formula; symmetry; case; theory; volume [Å³ per atom]; lab value
Mo3Ni; Pm-3m; -; PET-OMat-S (machine-learned potential); 14.5; -
Ti4InAlC2; P-6m2; +3% (0001) biaxial strain; PBE; 15.3; -
Zr2N2O; I4/mmm; -; PBEsol; 17.6; -
ZnGeN2; R3m; -; PET-MAD-S 1.6 (machine-learned potential); 11.5; ZnGeN2 (Pna21): volume = 11.40 Å³/atom (diffraction)
SrHg; Pm-3m; -; PBE; 32.5; volume = 30.16 Å³/atom (diffraction)
WMoSeSTe2; P3m1; +0.8% uniaxial strain along [11-20]; rev-vdW-DF2; 22.1; -
AgIn4AuSn4; C2; -; PET-OMat-S (machine-learned potential); 26.1; -
CrNbCSi; R3m; P = 1.5 GPa; PBEsol; 12.1; -
Ni2AuAlSb2; R3m; -1.2% (0001) biaxial strain; MACE-MPA-0 (machine-learned potential); 18.1; -
LaIr3; R-3m; -0.8% (0001) biaxial strain; PET-MAD-S 1.6 (machine-learned potential); 18.5; -
W3Zr4MoSi8; Pm; -; LDA; 15.3; -
AlGa2N3; Cc; -; PBEsol; 11.1; -